{"compound": "MgAg2GaF7", "space_group": "Imma", "system": "Cl substituting for F (next to 1 Ga), 1 in 28", "method": "DFT-PBEsol", "calculated widest gap near the Fermi level [eV]": 1.560, "calculated gap between filled and empty levels [eV]": 1.560}
{"compound": "Pt2Au13", "space_group": "P-1", "system": "neutral Pt vacancy, 30-atom cell", "method": "DFT-r2SCAN", "mean outward shift of the defect site's first shell of neighbours [Å]": -0.035, "largest shift of a host atom [Å]": 0.086}
{"compound": "AlGa6InN8", "space_group": "F-43m", "system": "Cu_i⁰, 32-atom host supercell", "method": "BEEF-vdW", "calculated widest gap near the Fermi level [eV]": 1.080, "calculated gap between filled and empty levels [eV]": 0.000}
{"compound": "Y2AgSe", "space_group": "Cmcm", "system": "(110) surface, 3.9 Å film", "method": "DFT-r2SCAN", "surface energy [J/m2]": 1.2}
{"compound": "O3SrTi", "space_group": "R3m", "method": "SevenNet-l3i5 (machine-learned potential)", "volume [Å³/atom]": 12, "measured": "O3SrTi (Pm-3m): volume 11.85 Å³/atom (diffraction)"}
{"compound": "O6Ta2V", "space_group": "P42/mnm", "system": "Co_Ta, 1 out of 8", "method": "DFT-r2SCAN", "remark": "not the ground state", "lattice constant a [Å]": 4.714, "lattice constant c [Å]": 9.129, "mean distance from the doped site to its 6 nearest neighbours [Å]": 2.087, "change in volume per atom [%]": -2.204}
{"compound": "H4PtSr", "space_group": "Immm", "system": "(001) surface plane, 14.0 Å thick film", "method": "DFT-HSE06", "calculated band gap [eV]": 2.8}
{"compound": "Bi2O11Ti4", "space_group": "C2/m", "system": "In_Ti (site 2 of 2), 1 out of 8", "method": "DFT-PBEsol", "substitution energy [eV]": 6.8}
{"compound": "C4MoTiZr2", "space_group": "C2/m", "system": "V_C⁰ (next to 1 Mo, 2 Ti and 3 Zr), 32-atom host supercell", "method": "DFT-PBEsol", "density of states within about 0.4 eV of the Fermi level [states/eV per atom]": 0.311}
{"compound": "La2ScFeO6", "space_group": "P-1", "system": "neutral O interstitial, 30-atom cell", "method": "HISS", "remark": "not the ground state; doubtful", "calculated widest gap near the Fermi level [eV]": 4.368}
{"compound": "Co3MgMnO8", "space_group": "C2", "system": "Mn_i⁰, 26-atom host supercell", "method": "N12", "remark": "doubtful: the moment doesn't fit the electron count, so bands are partly filled on this k-mesh", "net spin moment of the cell [μB]": 10.87, "largest spin moment on one atom [μB]": 3.425}
{"compound": "CrMo2N4Nb", "space_group": "P3m1", "method": "DFT-PBEsol", "density of states within about 0.4 eV of the Fermi level [states/eV per atom]": 0.504}
{"compound": "FeInSc2", "space_group": "P4/mmm", "system": "(110) surface plane, 9.0 Å thick film", "method": "DFT (LDA)", "remark": "doubtful: it includes the strain energy of another functional's geometry", "surface energy [J/m2]": 1.7}
{"compound": "NbMoCoAl9", "space_group": "P312", "system": "neutral Al vacancy (site 3 of 4), 36-atom cell, from the pure elements", "method": "DFT-HSE06", "remark": "doubtful: it includes the strain energy of another functional's geometry", "formation energy [eV]": -0.2}
{"compound": "NbO4Ta", "space_group": "I41", "system": "V_O⁰ (site 2 of 4), supercell size: 24 atoms, reference: pure elements", "method": "DFT-r2SCAN", "formation energy [eV]": 5.8}
{"compound": "GaPt2SiY", "space_group": "P4/nmm", "system": "(100) surface plane, 6.2 Å thick film", "method": "BEEF-vdW", "remark": "doubtful: it includes the strain energy of another functional's geometry", "surface energy [J/m2]": 1.3}
{"compound": "InMg2N", "space_group": "R-3m", "method": "PET-OMat-S (machine-learned potential)", "volume [Å³/atom]": 17}
{"compound": "Nb3Rh", "space_group": "Fm-3m", "system": "(110) surface plane, 9.0 Å thick film", "method": "BEEF-vdW", "remark": "doubtful: it includes the strain energy of another functional's geometry", "surface energy [J/m2]": 2.3}
{"compound": "CPRu2Sc", "space_group": "Cmcm", "method": "PET-OMat-S (machine-learned potential)", "volume [Å³/atom]": 14}
{"compound": "In6MnZr3", "space_group": "Pm", "method": "DFT-HSE06", "density of states within about 0.4 eV of the Fermi level [states/eV per atom]": 0.400, "spin polarisation near the Fermi level [%]": -9.87, "largest spin moment on one atom [μB]": 4.438, "energy of mixing from Mn2In3 and Zr2In3 in the P4/m structure [meV/atom]": 5.797}
{"compound": "GaAl4N5", "space_group": "Cm", "system": "neutral N vacancy (site 5 of 5), 50-atom cell", "method": "DFT-r2SCAN", "net spin moment of the cell [μB]": 1, "largest spin moment on one atom [μB]": 0.053}
{"compound": "W4S3Te5", "space_group": "Cm", "method": "rev-vdW-DF2", "formation energy [eV/atom]": -0.4}
{"compound": "NOZr3", "space_group": "R3c", "method": "DFT-PBEsol", "formation energy [eV/atom]": -1.9}
{"compound": "delafossite CuO2Sc", "space_group": "R-3m", "system": "Ta_Cu, 1 out of 7", "method": "B1WC", "calculated widest gap near the Fermi level [eV]": 1.512, "calculated gap between filled and empty levels [eV]": 1.512, "net spin moment of the cell [μB]": 2, "largest spin moment on one atom [μB]": 1.003, "measured": "undoped CuO2Sc (3-layer polytype, R-3m): optical gap 3.88 eV (powder, UV-vis absorption spectra)"}
{"compound": "Al4Ba7Ge9", "space_group": "Fmm2", "method": "HISS", "density of states within about 0.4 eV of the Fermi level [states/eV per atom]": 0.260}
{"compound": "Cu2CrGaO4", "space_group": "C2/m", "system": "Zn substituting for Cu, 1 in 8", "method": "DFT-PBEsol", "calculated widest gap near the Fermi level [eV]": 0.710, "calculated gap between filled and empty levels [eV]": 0.000, "measured": "CuGa0.5Cr0.5O2 (alloy, rhombohedral delafossite, R-3m): band gap 2.86 eV (film, 10 K, UV-Vis transmittance)"}
{"compound": "Bi2CuO4", "space_group": "I4/mmm", "system": "(100) surface, 5.9 Å film", "method": "DFT-HSE06", "remark": "doubtful: it includes the strain energy of another functional's geometry", "surface energy [J/m2]": 0.7}
{"compound": "B2 PdCu", "space_group": "Pm-3m", "system": "Pt substituting for Cu, 6.25% Pt", "method": "DFT-r2SCAN", "density of states within about 0.4 eV of the Fermi level [states/eV per atom]": 0.927}
{"compound": "BrH4P", "space_group": "P4/nmm", "system": "V_H⁰, supercell size: 48 atoms, reference: pure elements", "method": "DFT (LDA)", "remark": "doubtful: it includes the strain energy of another functional's geometry", "formation energy [eV]": 1.9}
{"compound": "AcMgO6Re", "space_group": "P312", "system": "(11-20) surface plane, 10.5 Å thick film", "method": "DFT-HSE06", "ionization energy [eV]": 7.2}
{"compound": "V3W5", "space_group": "P4/mmm", "system": "Vac_V⁰ (site 1 of 2), supercell of 32 atoms, under vanadium-rich conditions", "method": "PET-OMat-S (machine-learned potential)", "formation energy [eV]": 4.0}
{"compound": "BaAg2Al2", "space_group": "P4/nmm", "system": "(100) surface, 4.6 Å film", "method": "DFT-PBEsol", "work function [eV]": 3.1}